| Crystal | Space group | System | Theory | Remark | Result | experiment |
|---|---|---|---|---|---|---|
| Hf$_3$W$_3$Ga$_2$ | R32, rhombohedral | (0001) in-plane biaxial strain of +0.5% | PBE | - | average volume per atom 18 Å^3/atom | - |
| W3Mo2 | C2/m | +2% biaxial strain in the (010) plane | PBEsol | - | mean density of states in a window of roughly ±0.2 eV centred on E$_F$ 0.531 states/eV per atom | - |
| alpha-elemental iron | - | - | revPBE | - | incompressibility 173 GPa | bulk modulus 170 GPa (α) |
| ordered ZrS$_{1.6}$Se$_{0.4}$ | P$\bar{3}$m1, trigonal | cell parameters taken from Sn$_5$S$_8$Se$_2$ | r²SCAN+rVV10 | - | calculated direct gap E$_g$,dir 1.275 eV | - |
| PtPdSi$_2$ | Pmn2$_1$, orthorhombic | - | r2SCAN | - | mean density of states in a window of roughly ±0.2 eV centred on E$_F$ 0.212 states/eV per atom | - |
| rocksalt calcium monoselenide | - | uniaxial strain ε = +1.5% along [110] | SCAN | - | calculated bandgap energy 2.5 eV | unstrained CaSe (NaCl type, Fm-3m): band gap 3.85 eV (single crystal, 2 K, indirect, X conduction band to Γ valence band) |
| alpha-titanium nitride bromide | - | -4.5% axial strain along [001] at fixed cross-section | HSE06 | - | calculated direct gap E$_g$,dir 1.567 eV | - |
| lanthanum lutetium oxide (LaLuO$_3$) | P3m1, trigonal | (0001) in-plane biaxial strain of -1% | HSE06@PBE | - | calculated direct gap E$_g$,dir 6.356 eV | unstrained LaLuO3 (perovskite, Pnma): optical gap 5.6 eV |
| WTiSeTe$_3$ | P3m1, trigonal | - | MACE-MPA-0 (machine-learned potential) | doubtful: it includes the strain energy of another functional's geometry | formation energy from the elements -0.5 eV per atom | - |
| ordered Ga$_{0.5}$Al$_{0.5}$N | P3m1, trigonal | (0001) in-plane biaxial strain of +1.6% | PBEsol | - | ε$_{zz}$ (z normal to the (0001) plane) -0.847 % | - |
| ordered Ga$_{0.25}$Al$_{0.75}$N | P3m1, trigonal | - | r2SCAN | - | average volume per atom 11 Å^3/atom | - |
| CuPt-ordered In$_{0.5}$Ga$_{0.5}$As | R3m, rhombohedral | - | PBEsol | - | average volume per atom 26 Å^3/atom | - |
| ordered Ba$_{0.5}$Sr$_{0.5}$HfO$_3$ | Fm$\bar{3}$m, cubic | - | PBE | - | formation energy from the elements -3.3 eV per atom | - |
| ScAl3N4 | P-43m | - | revPBE | - | average volume per atom 12 Å^3/atom | - |
| silicon(IV) selenide (SiSe$_2$) | Ibam, orthorhombic | uniaxial strain ε = -1.2% along [001] | PBE+D3 | - | average volume per atom 28 Å^3/atom | unstrained SiSe2 (Ibam): volume 28.25 Å³/atom (diffraction) |
| wurtzite ZnO | P63mc | - | PBE | - | average volume per atom 12 Å^3/atom | volume 11.80 Å³/atom (diffraction) |